LiFePO4 in #62 / r²SCAN+U / lattice parameter a: 10.317 Å / b-axis lattice constant: 6.009 Å / c-axis length: 4.688 Å; vs experiment: a = 10.343, b = 6.018, c = 4.701 Å (olivine (triphylite), 300 K, Pnma setting, powder XRD, on the paper's own axes)
YNiSb in F-43m / HSE06, corrected for spin-orbit coupling / computed direct band gap: 1.32 eV
Li3N in #191, at the r²SCAN equilibrium geometry / TASK / computed E_gap: 1.98 eV; vs experiment: band gap 2.2 eV (300 K)
Ba2GdInTe5 in #36 / optB88-vdW / lattice parameter a: 4.584 Å / b-axis lattice constant: 20.329 Å / c-axis length: 14.207 Å; vs experiment: a = 4.501 Å (153 K, X-ray diffraction, on the paper's own axes)